{"compound": "LaNiGa", "space_group": "P4/nmm, #129", "method": "optB88-vdW", "volume per atom [Å3/atom]": 20.1, "observed": "LaNiGa (P21/c): volume 20.64 Å³/atom (diffraction)"}